Calculated properties

Within r²SCAN+U, LiV2O5 [P21/m] is found to have a largest atomic moment of 0.62 μB, a magnetisation of 0.00 T and a lead of parallel spins over the best other order of -27 meV per magnetic atom.
Within r²SCAN+U, MnF2 [Pbcn] is found to have a largest atomic moment of 4.23 μB, a magnetisation of 0.00 T and a lead of parallel spins over the best other order of -18 meV per magnetic atom. Measurements on MnF2 (rutile, P42/mnm) find an ordered moment of 5 μB (for Mn).
Within PBEsol+DMFT at 600 K, paramagnetic, MnV2O4 [Fd-3m] (double counting: following, kelvin: 600) is found to have a gap of the paramagnet by DMFT of 0.8 eV, a paramagnet's largest lasting local moment along one axis by DMFT of 4.8 μB and a largest instantaneous local moment along one axis by DMFT of 4.82 μB.
Within HSEsol, Rb3Lu(PO4)2 [P-3m1] is found to have a magnetic moment of 0.00 μB/atom.
Ta3Te [Pm-3n] was studied in DFT-PBE, where its magnetic moment equals 0.00 μB/atom.
Within hybrid DFT (HSE06), NaMnCr₃S₆ [C2] is found to have a formation energy of -1.13 eV/atom.
Within DFT-PBE, LiTi₄Sn₃ [P6̄c2] is found to have a formation energy of -0.31 eV/atom.
Within r²SCAN+rVV10, Na₂RuNbO₆ [R3̄] is found to have a magnetic moment of 0.00 μB/atom.
Within r²SCAN+U, TlNiO3 [P21/c] is found to have a calculated least direct gap of 0.53 eV.
K₂NaBP₂ [C2/m] was studied in DFT-PBE, where its volume equals 27.6 Å³/atom. In experiments on it, the volume is 27.16 Å³/atom (diffraction).
CePtAl [Pnma] was studied in DFT (r2SCAN), where its magnetic moment equals 0.37 μB/atom.
MnSiF6 [R-3] was studied in hybrid DFT (HSE06), where its calculated band gap equals 6.87 eV.
NbPb₇S₂ [P6̄m2] (wavelength: 633, thickness: 10) was studied in r²SCAN+rVV10, from the optical spectrum, where its plasma energy of the free electrons equals 6.17 eV.
Mn₆Pt₉Ga₄ [P4/mmm] was studied in DFT (r2SCAN), where its lead of the best altermagnetic order over the best other equals 5.5 meV per magnetic atom, its mean altermagnetic splitting equals 0.203 eV, its largest altermagnetic splitting equals 1.00 eV and its spin polarisation of a current along its best direction equals 15 %.
LiBeN [Pnma] was studied in r²SCAN+rVV10, where its formation energy equals -0.96 eV/atom.
Ca₄Gd₃At₁₇ [C2/m] was studied in DFT (r2SCAN), where its formation energy equals -1.47 eV/atom.
Pd₃S₄Cl₂ [C2/m] was studied in rev-vdW-DF2, where its volume equals 20.2 Å³/atom.
TlSe-type thallium indium diselenide was studied in a Pourbaix diagram (r²SCAN, with tabulated energies of ions and oxides), where its largest share of its atoms other than O and H that dissolve or leave as gas at pH 7 from −0.7 to 0.7 V equals 75 %, its volume of the solids with oxygen that it turns into where it is least stable at pH 7 from −0.7 to 0.7 V, over its own equals 0.6 and its largest driving force to decompose in water at pH 7 from −0.7 to 0.7 V equals 0.60 eV per atom.
Within DFT-PBE, Rh₂Ga [I4/mmm] is found to have a formation energy of -0.37 eV/atom.
Ni3Rh5Pt [Cmmm] was studied in DFT (r2SCAN) (remark: the magnetic order is undecided), where its magnetic moment equals 0.44 μB/atom.
Within r²SCAN+D4, RhSbSe [P2₁3] is found to have a formation energy of -0.65 eV/atom.
Li₂GeTcO₅ [P4/nmm] was studied in r²SCAN+rVV10, where its volume equals 10.5 Å³/atom.
MnPd₂Zn [I4/mmm] was studied in DFT (r2SCAN), where its density equals 9.64 g/cm³, its energy above competing phases equals 4 meV/atom, its cohesive energy equals 3.79 eV/atom and its states at Fermi level equals 0.15 per eV per atom.
Within HSE06+D3, MgPtO₂(OH)₂ [Pm] is found to have a calculated band gap of 3.70 eV.
Within DFT-PBE, Cs₂TiTe₃ [Cmcm] is found to have a density of 4.37 g/cm³ and a cohesive energy of 3.29 eV/atom.
La₂GdO₄Br [P4/mmm] was studied in r²SCAN+rVV10, where its formation energy equals -3.52 eV/atom.
CaBiO2(NO2) [Cm] was studied in hybrid DFT (HSE06), where its formation energy equals -1.36 eV/atom.
Mn₃Cu₄P₃ [Cmcm] was studied in r²SCAN+rVV10, where its volume equals 12.8 Å³/atom.
Within DFT-PBEsol, Ni₆GaSe₂ [I4mm] is found to have a volume of 12.8 Å³/atom.
Within hybrid DFT (HSE06), Li₂ZnO₂ [P2₁/c] is found to have a calculated band gap of 4.40 eV.
La₃Au₃As₄ [C2/m] was studied in DFT (r2SCAN), where its magnetic moment equals 0.00 μB/atom.
Cs₂CdI₄ (cesium tetraiodocadmate) [I4̄2m] was studied in DFT (r2SCAN), where its density equals 4.14 g/cm³, its energy above competing phases equals 34 meV/atom and its cohesive energy equals 2.40 eV/atom.